C8H5N4NaO4 (P-1): theory against experiment

Volume: calculated: r²SCAN+rVV10 11.16 Å³/atom | experiment: 11.84 Å³/atom (296 K, diffraction)